{"formula": "Be1 Cu1 In1 Mg1 Te4", "sg": "I-4, #82", "case": "(110)-oriented surface", "xc": "r²SCAN+rVV10", "ionization potential (semilocal DFT) [eV]": 5.16, "electron affinity Eea calculated with a semilocal XC functional [eV]": 3.83}
{"formula": "Mg1 S1", "sg": "P6_3/mmc, #194", "observed": "Mg1 S1 (Fm-3m): volume = 17.61 Å³/atom (diffraction)", "xc": "r²SCAN+rVV10", "volume [A^3/atom]": 18}
{"formula": "Sc2Hf3Ir3Cu2Sn2Sb3", "sg": "R3m", "xc": "DFT-r2SCAN", "clamped-ion permittivity ε∞ computed with the r2SCAN functional": 17.02}
{"formula": "Hf1 O48 Sr23 Te7 Th1", "sg": "P-1, #2", "xc": "r²SCANh", "volume [A^3/atom]": 15}
{"formula": "double perovskite Ba2LuNbO6", "xc": "G0W0 with spin-orbit coupling", "calculated band gap Eg [eV]": 4.7}
{"formula": "Ni1 Pt3 Zn4", "sg": "I4/mmm, #139", "xc": "DFT-r2SCAN", "total magnetic moment per atom [μ_B/atom]": 0.0}
{"formula": "Al2 C3 Y2", "sg": "C2/m, #12", "xc": "DFT-r2SCAN", "calculated band gap Eg [eV]": 0.0}
{"formula": "Al1 Ni1 Pd4", "sg": "Cmmm, #65", "case": "(131)-oriented surface", "xc": "DFT-r2SCAN", "work function Φ [eV]": 4.8}
{"formula": "Mg2In3", "sg": "Cmmm", "case": "(170) surface", "xc": "r²SCAN+rVV10", "surface energy σ [J/m²]": 0.7}
{"formula": "Ba1 Ce2 O4", "sg": "Cmcm, #63", "xc": "DFT-r2SCAN", "remark": "the magnetic order is undecided", "maximum magnetic moment on an individual atom [μB]": 0.88, "saturation magnetization [T]": 0.00, "absolute value of the spin polarization at EF [%]": 0.00, "energy change from FM to the most stable non-FM ordering [meV per magnetic atom]": 0.0}
{"formula": "Ag1 Hf1 Sb1 Se4", "sg": "P4_122, #91", "case": "(001)-oriented surface", "xc": "DFT-r2SCAN", "surface energy σ [J/m²]": 0.4}
{"formula": "KSc6Zr2N9", "sg": "P63/mmc", "xc": "DFT-r2SCAN", "total magnetic moment per atom [μ_B/atom]": 0.0}